Pb7Se6Te (C2/m, monoclinic) by r2SCAN => E_f -0.65 eV/atom
scandium tantalum niobium germanide Sc2TaNbGe2 (P-4m2, tetragonal) by MACE-MPA-0 (machine-learned potential) (remark: doubtful: the cell is unstable against strain in DFT) => elastic stiffness c44 58.77 GPa, Poisson's ratio from the Hill-averaged bulk and shear moduli 0.374
cobalt hafnium silicide Co2Hf3Si4 (C2/m, monoclinic) by PBEsol+DMFT => largest long-lived d-shell local moment in the paramagnetic state 0.202 Bohr magnetons, highest instantaneous on-site magnetic moment of the d electrons 1.363 Bohr magnetons
Cs3F2H4K3 (C2, monoclinic) by r2SCAN (remark: doubtful) => average electron effective mass 0.81 m₀
Fe-Co-Pd compound FeCoPd2 (I4/mmm, tetragonal) by PET-OMat-S (machine-learned potential) (remark: without LO-TO splitting) => top zone-centre optical mode 224 cm^-1
Na2CrF4 (P21/c) by HSE06 => cell length a 3.384 Å, unit cell dimension b 9.515 Å, cell length c 5.682 Å [measured: a = 3.348 Å (single crystal, single-crystal X-ray diffraction, on the paper's own axes)]
Mo-Ir compound Mo3Ir (Pm-3n, cubic), Pb incorporated on the Ir sublattice, Pb doping level: 25% by HSEsol => average DOS within approximately ±0.4 eV of the Fermi level 0.679 states/eV per atom
PbO (lead(II) oxide) (P6_3mc, hexagonal), nanosheet, 2L by LDA => calculated band gap 1.91 eV [measured: bulk PbO (phase not stated): band gap = 2.0 eV]
Ir-Rh-In compound Ir3RhIn4 (I4/mmm, tetragonal), neutral antisite Ir on the In sublattice, supercell of 32 atoms by HSEsol => average DOS within approximately ±0.4 eV of the Fermi level 0.400 states/eV per atom
ytterbium chromium silicide YbCr2Si2 (I4/mmm, tetragonal), (100) surface, 3.7 Å slab by PBEsol+SOC (remark: 4f moments left out) => magnetization M 0.01 μB/atom
La-Hf-Rh compound LaHfRh2 (P4/mmm, tetragonal) by HISS => average DOS within approximately ±0.4 eV of the Fermi level 0.626 states/eV per atom
Mg-Pd-Ga-Al compound Mg4Pd2GaAl (P-6m2, hexagonal) by r2SCAN (remark: doubtful) => average DOS within approximately ±0.4 eV of the Fermi level 0.262 states/eV per atom
sodium bismuth hafnium oxide NaBiHf2O6 (R3, rhombohedral), neutral H at an interstitial site, supercell of 40 atoms by HSE06 => largest displacement magnitude among host-lattice atoms 0.585 Å
barium yttrium cobalt phosphide BaYCo4P4 (P4/mmm, tetragonal), (101) surface, 7.0 Å slab by PBEsol => average nearest-neighbor distance 2.316 Å, z_max − z_min of the slab's atomic positions 6.294 Å, min. internuclear distance 2.075 Å
GeSe2 (I-42d) by r2SCAN => cell length a 5.950 Å, cell length c 9.540 Å [measured: a = 5.731, c = 9.691 Å (powder X-ray diffraction)]
Co-Cu-Al compound Co3Cu3Al8 (P-1, triclinic), neutral missing Cu atom (10-fold site), supercell of 28 atoms by HSE06 => average DOS within approximately ±0.4 eV of the Fermi level 0.248 states/eV per atom